CaY2O4 in Fd-3m by r2SCANh => calculated smallest direct gap 5.77 eV, density ρ 4.25 g/cm3, E_compound − E_competing phases 58 meV/atom
chalcopyrite In0.5Al0.5As in I-42d by hybrid DFT (HSE06) => calculated smallest direct gap 1.58 eV, calculated Eg (with SOC) 1.48 eV
Hf2KN3 in I4/mmm by hybrid DFT (HSE06) => calculated smallest direct gap 2.51 eV, calculated Eg (with SOC) 2.40 eV
copper metagermanate (CuGeO3) in Pmmn by r2SCAN+U+rVV10 => calculated smallest direct gap 2.67 eV; vs lab value: CuGeO3 (dehydrated dioptase type, R-3): band gap 3.47 eV (powder, 300 K, UV-VIS reflectance)
Cu2LiPS4 in Pmn21 by hybrid DFT (HSE06) => calculated smallest direct gap 2.85 eV
calcium dioxide (CaO2) in C2/c by hybrid DFT (HSE06) => calculated smallest direct gap 5.33 eV
MgK2SiTe2S2 in P-421m by DFT (r2SCAN) => calculated smallest direct gap 2.41 eV, calculated Eg (with SOC) 2.22 eV
N3H12CsSn4Cl12 in I23 by r2SCAN+rVV10 => calculated smallest direct gap 2.47 eV
WO2Cl2 in Cc by hybrid DFT (HSE06) => calculated smallest direct gap 3.25 eV, calculated Eg (with SOC) 3.18 eV; vs lab value: band gap 2.8 eV (UV-vis diffuse reflectance)
MoLaBaLiO6 in R3 by DFT (r2SCAN) => calculated smallest direct gap 2.83 eV
InNaK2Sb2 in Ibam by hybrid DFT (HSE06) => calculated smallest direct gap 1.21 eV
Ta2Hf3Ba4Cs2O16 in I4/mmm by hybrid DFT (HSE06) => calculated smallest direct gap 3.69 eV
Y2SeS2 in Immm by hybrid DFT (HSE06) => calculated smallest direct gap 3.11 eV, calculated Eg (with SOC) 2.67 eV
potassium metatitanate (K2TiO3) in Cmce by hybrid DFT (HSE06) => calculated smallest direct gap 5.74 eV
AcNbO4 in I41/a by hybrid DFT (HSE06) => calculated smallest direct gap 6.06 eV, calculated Eg (with SOC) 6.00 eV
Be2MgY2Si2O10 in P21 by hybrid DFT (HSE06) => calculated smallest direct gap 6.38 eV